{"compound": "α-TeO2", "experimental value": "smallest direct gap = 3.79 eV (alpha-TeO2 (paratellurite), powder, diffuse reflectance spectroscopy)", "method": "TM", "calculated direct band gap [eV]": 3.070}
{"compound": "Sc4SnS3 (scandium tin sulfide)", "space_group": "Cmmm, no. 65", "method": "HSE06", "calculated E_gap [eV]": 0.0}